DFT results

With MACE-MPA-0 (machine-learned potential), we obtain for monoclinic Pb3Si2Ge in Cm a highest Gamma-point phonon wavenumber of the calculated cell of 286.9 1/cm.

Calculations on hexagonal ZrNiSb in P63mc with PET-OMat-S (machine-learned potential) yield a C44 of 73.06 GPa, an isotropic Poisson ratio (VRH) of 0.280, a polycrystalline longitudinal elastic wave velocity vl of 4.841 km/s, a shear sound speed (polycrystalline) of 2.675 km/s and a Debye temperature ΘD from the average sound velocity of 335.9 K.

Calculations on MgCo in P4/mmm with HSEsol yield a total magnetic moment per atom of 0.74 Bohr magnetons per atom.

With SOGGA, we obtain for KRbLaYTe4 in P2/m (-1.6% biaxial strain in the (001) plane) (remark: without LO-TO splitting) an ω_max(Γ) of 171 1/cm.

With DFT-PBEsol, we obtain for tetragonal Zr2C in P42/mnm an intrinsic resistivity at 300 K of 21.8 μΩ·cm.

Calculations on tetragonal SnO2 in I-4 with DFT-PBEsol yield a cell volume per atom of 23.0 Å³ per atom. In experiments on SnO2 (P42/mnm), the volume is 11.92 Å³/atom (diffraction).

Calculations on NOF in P212121 with rVV10 yield a cell volume per atom of 13.5 Å³ per atom.

With SevenNet-l3i5 (machine-learned potential), we obtain for Zn2SnGeAs4 in I-4 (remark: without LO-TO splitting) an ω_max(Γ) of 223 1/cm.

Calculations on tetragonal Cs2KRbTe2 in P-4m2 with PBEsol+D3(BJ) yield a heat of formation of -0.99 eV atom⁻¹.

Calculations on monoclinic Na2BiInTe4 in P2/m with DFT-r2SCAN yield a cell volume per atom of 31.7 Å³ per atom.

With PET-OMAD-S (machine-learned potential), we obtain for cubic Sc2RuCo in Fm-3m a cell volume per atom of 15.2 Å³ per atom.

With DFT-r2SCAN, we obtain for rhombohedral RbK4AuSb2 in R-3m a heat of formation of -0.61 eV atom⁻¹.

With DFT-PBEsol, we obtain for cubic Sr3InO in Pm-3m ((001) in-plane biaxial strain of +2%, no out-of-plane cell relaxation) a ρ0λ along c of 19.36 10⁻¹⁶ Ω m², a strain energy of 5.469 meV/atom and a mean biaxial stress (tension positive) of 1.573 GPa.

With DFT-r2SCAN, we obtain for hexagonal Zn3Ag in P-6m2 a cell volume per atom of 15.0 Å³ per atom.

Calculations on tetragonal LiCdPTe4 in I-4 (under uniaxial strain of -2.4% in the [110] direction) with DFT-HSE06 yield a computed direct gap Eg,dir of 1.831 eV, a strain energy of 1.012 meV/atom and a longitudinal stress in uniaxial tension (+) or compression (−) of -0.397 GPa.

With r2SCANh, we obtain for tetragonal In3P2Sb in P-4m2 a computed VBM–CBM gap of 0.72 eV.